Calculated properties

La2Se3 in Pnma / hybrid DFT (HSE06) / theoretical density 6.077 g/cm³ / average nearest-neighbour interatomic distance 3.006 Å / a-axis lattice constant 7.929 Å / b lattice parameter 4.296 Å / unit cell dimension c 16.52 Å / mean interatomic distance between selenium and its 5 nearest neighbouring atoms 3.102 Å [experimental value: La2Se3 (I-43d): density = 6.32 g/cm³]
CaPb2Br5Cl in Cm / r2SCAN+rVV10 / theoretical density 5.086 g/cm³ / average nearest-neighbour interatomic distance 2.890 Å / a-axis lattice constant 17.08 Å / b lattice parameter 4.355 Å / unit cell dimension c 7.809 Å / angle β between the conventional lattice vectors a and c 91.00 °
Rb3K3OSe2 in Fmm2 / DFT (r2SCAN) / theoretical density 3.228 g/cm³ / average nearest-neighbour interatomic distance 2.767 Å / a-axis lattice constant 10.28 Å / b lattice parameter 10.52 Å / unit cell dimension c 10.42 Å / mean distance d_avg of the 12 nearest atoms from the Se site 3.681 Å
In3AlN4 in R3m / hybrid DFT (HSE06) / theoretical density 6.263 g/cm³ / average nearest-neighbour interatomic distance 2.048 Å / a-axis lattice constant 3.413 Å / unit cell dimension c 33.71 Å / mean distance d_avg of the 4 nearest atoms from the N site 2.098 Å
Sr3Co2O6 in I4/mmm / DFT (r2SCAN) / theoretical density 5.453 g/cm³ / average nearest-neighbour interatomic distance 2.083 Å / a-axis lattice constant 3.788 Å / unit cell dimension c 20.23 Å / mean distance d_avg of the 5 nearest atoms from the Co site 1.926 Å
RbInSe in Cmcm / DFT-PBEsol / theoretical density 4.695 g/cm³ / average nearest-neighbour interatomic distance 2.976 Å / a-axis lattice constant 4.064 Å / b lattice parameter 18.18 Å / unit cell dimension c 5.347 Å / mean distance d_avg of the 14 nearest atoms from the Rb site 3.854 Å
V4Pt in C2/m / DFT (r2SCAN) / theoretical density 9.802 g/cm³ / average nearest-neighbour interatomic distance 2.493 Å / a-axis lattice constant 12.13 Å / b lattice parameter 4.251 Å / unit cell dimension c 2.637 Å / angle β between the conventional lattice vectors a and c 96.52 °
Mg3Zn3SSe2Te3 in Pm / DFT (r2SCAN) / theoretical density 4.317 g/cm³ / average nearest-neighbour interatomic distance 2.516 Å / a-axis lattice constant 7.355 Å / b lattice parameter 4.253 Å / unit cell dimension c 10.35 Å / angle β between the conventional lattice vectors a and c 90.33 °
Cs2TaF4 in Fmmm / DFT (r2SCAN) / theoretical density 6.226 g/cm³ / average nearest-neighbour interatomic distance 2.420 Å / a-axis lattice constant 6.104 Å / b lattice parameter 6.108 Å / unit cell dimension c 14.96 Å / mean distance d_avg of the 6 nearest atoms from the Ta site 2.165 Å
TiNbCu3Al in Amm2 / DFT (r2SCAN) / theoretical density 7.055 g/cm³ / average nearest-neighbour interatomic distance 2.551 Å / a-axis lattice constant 3.163 Å / b lattice parameter 4.141 Å / unit cell dimension c 12.88 Å / average Cu-site bond length (first coordination sphere) 2.797 Å
B2 IrAl, (110) biaxial strain, ε = +2.25% / DFT (r2SCAN) / theoretical density 13.22 g/cm³ / average nearest-neighbour interatomic distance 2.582 Å / shortest Al–neighbor distance in the first coordination shell 2.582 Å / maximum first-shell bond length around aluminum 2.650 Å / relative change in the (110) interplanar spacing -1.750 % [experimental value: unstrained IrAl (Pm-3m): density = 13.709 g/cm³ (X-ray)]
SrGaAlTeSe3 in Aem2 / DFT (r2SCAN) / theoretical density 4.506 g/cm³ / average nearest-neighbour interatomic distance 2.563 Å / a-axis lattice constant 6.357 Å / b lattice parameter 11.19 Å / unit cell dimension c 11.37 Å / mean distance d_avg of the 4 nearest atoms from the Ga site 2.485 Å
zinc-blende NiN / DFT (r2SCAN) / theoretical density 6.143 g/cm³ / average nearest-neighbour interatomic distance 1.855 Å / a-axis lattice constant 4.284 Å / mean distance d_avg of the 4 nearest atoms from the Ni site 1.855 Å
Ca2ScAgO4 in P4/mmm / hybrid DFT (HSE06) / theoretical density 3.808 g/cm³ / average nearest-neighbour interatomic distance 2.131 Å / a-axis lattice constant 3.948 Å / unit cell dimension c 8.309 Å / mean distance d_avg of the 8 nearest atoms from the Ca site 2.695 Å
W4Nb2C3Si3 in P3m1 / DFT (r2SCAN) / theoretical density 11.15 g/cm³ / average nearest-neighbour interatomic distance 2.344 Å / a-axis lattice constant 3.000 Å / unit cell dimension c 19.89 Å / mean distance d_avg of the 6 nearest atoms from the Nb site 2.459 Å
ordered Ga0.5Al0.5P in P-4m2 / DFT (r2SCAN) / theoretical density 3.233 g/cm³ / average nearest-neighbour interatomic distance 2.365 Å / a-axis lattice constant 3.864 Å / unit cell dimension c 5.457 Å / closest interatomic contact involving gallium 2.367 Å
TiV2Si2C5 in P3m1 / DFT (r2SCAN) / theoretical density 3.915 g/cm³ / average nearest-neighbour interatomic distance 1.918 Å / a-axis lattice constant 3.149 Å / unit cell dimension c 13.13 Å / mean distance d_avg of the 4 nearest atoms from the V site 1.947 Å
ordered In0.75Ga0.25 in Pm-3m / DFT (r2SCAN) / theoretical density 7.063 g/cm³ / average nearest-neighbour interatomic distance 3.253 Å / a-axis lattice constant 4.601 Å / mean distance d_avg of the 12 nearest atoms from the In site 3.253 Å
ordered K0.5Li1.5O in Pn-3m / hybrid DFT (HSE06) / theoretical density 1.966 g/cm³ / average nearest-neighbour interatomic distance 2.327 Å / a-axis lattice constant 5.374 Å / mean interatomic distance between lithium and its 4 nearest neighbouring atoms 2.327 Å / mean interatomic distance between potassium and its 4 nearest neighbouring atoms 2.327 Å
Fe3Cu in P63/mmc / DFT (r2SCAN) / theoretical density 8.033 g/cm³ / average nearest-neighbour interatomic distance 2.535 Å / a-axis lattice constant 5.096 Å / unit cell dimension c 4.248 Å / mean distance d_avg of the 12 nearest atoms from the Cu site 2.569 Å
Cr3B4 in Immm / DFT (r2SCAN) / theoretical density 6.023 g/cm³ / average nearest-neighbour interatomic distance 1.916 Å / a-axis lattice constant 2.897 Å / b lattice parameter 2.925 Å / unit cell dimension c 12.97 Å / average Cr-site bond length (first coordination sphere) 2.202 Å [experimental value: density = 5.763 g/cm³ (X-ray density), a = 2.949, b = 2.992 Å (powder, X-ray diffraction, on the paper's own axes)]
CaIn4BiSb in Cm / DFT-PBEsol / theoretical density 7.374 g/cm³ / average nearest-neighbour interatomic distance 3.191 Å / a-axis lattice constant 10.97 Å / b lattice parameter 4.351 Å / unit cell dimension c 8.000 Å / angle β between the conventional lattice vectors a and c 101.9 °
Ag3TlBi2O6 in C2/m / DFT (r2SCAN) / theoretical density 8.169 g/cm³ / average nearest-neighbour interatomic distance 2.133 Å / a-axis lattice constant 6.196 Å / b lattice parameter 10.73 Å / unit cell dimension c 6.690 Å / angle β between the conventional lattice vectors a and c 107.8 °
Ca2HfZrAs4 in P2/m / DFT (r2SCAN) / theoretical density 5.883 g/cm³ / average nearest-neighbour interatomic distance 2.791 Å / a-axis lattice constant 6.849 Å / b lattice parameter 3.951 Å / unit cell dimension c 7.149 Å / angle β between the conventional lattice vectors a and c 108.6 °
InBi2AsTa4O16 in P1 / DFT (r2SCAN) / theoretical density 8.463 g/cm³ / average nearest-neighbour interatomic distance 1.944 Å / a-axis lattice constant 5.397 Å / b lattice parameter 7.631 Å / unit cell dimension c 7.704 Å / mean interatomic distance between indium and its 6 nearest neighbouring atoms 2.206 Å
CsPdO6Br in P312 / hybrid DFT (HSE06) / theoretical density 4.704 g/cm³ / average nearest-neighbour interatomic distance 1.942 Å / a-axis lattice constant 4.973 Å / unit cell dimension c 6.844 Å / mean distance d_avg of the 6 nearest atoms from the Br site 1.782 Å
ZnTe in R-3m / r2SCAN+D3(BJ) / theoretical density 5.763 g/cm³ / average nearest-neighbour interatomic distance 2.641 Å / a-axis lattice constant 4.275 Å / mean distance d_avg of the 4 nearest atoms from the Zn site 2.677 Å [experimental value: ZnTe (zincblende, F-43m): density = 5.636 g/cm³]
HgGaAlTe2SSe in P1 / DFT (r2SCAN) / theoretical density 5.479 g/cm³ / average nearest-neighbour interatomic distance 2.458 Å / a-axis lattice constant 5.959 Å / b lattice parameter 6.124 Å / unit cell dimension c 6.907 Å / mean interatomic distance between sulfur and its 3 nearest neighbouring atoms 2.427 Å
Mg3ZnSn2O8 in P-3m1 / DFT (r2SCAN) / theoretical density 4.977 g/cm³ / average nearest-neighbour interatomic distance 1.976 Å / a-axis lattice constant 6.072 Å / unit cell dimension c 5.264 Å / mean distance d_avg of the 4 nearest atoms from the Sn site 1.959 Å
AlB3Sb3As in Pm / DFT (r2SCAN) / theoretical density 5.327 g/cm³ / average nearest-neighbour interatomic distance 2.253 Å / a-axis lattice constant 6.275 Å / b lattice parameter 3.741 Å / unit cell dimension c 6.636 Å / angle β between the conventional lattice vectors a and c 90.17 °
TiRuAl in P-62m / DFT-PBEsol / theoretical density 6.584 g/cm³ / average nearest-neighbour interatomic distance 2.582 Å / a-axis lattice constant 7.122 Å / unit cell dimension c 3.030 Å / mean distance d_avg of the 11 nearest atoms from the Ru site 2.701 Å
BaPtSe in P63/mmc / DFT (r2SCAN) / theoretical density 8.838 g/cm³ / average nearest-neighbour interatomic distance 2.860 Å / a-axis lattice constant 4.477 Å / unit cell dimension c 8.907 Å / mean distance d_avg of the 3 nearest atoms from the Se site 2.585 Å